Computed values

Formula & Symmetry & Case & Theory & Atomic volume [A^3/atom] & observed \\
\hline
Ti₂WCu & P4/mmm, No. 123 & - & SCAN & 14.9 & - \\
Rb5AuI4 & I4/mmm & +1.5% biaxial strain in the (001) plane & optPBE-vdW & 51.1 & - \\
Sn₃Ge₂C & I4̄m2, No. 119 & -1% strain applied along the [001] axis & PBEsol & 23.8 & - \\
cubic perovskite potassium trifluorozincate & - & at p = 15 GPa & TPSS & 11.9 & KZnF3 (Pm-3m) at ambient pressure: volume 13.29 Å³/atom (diffraction) \\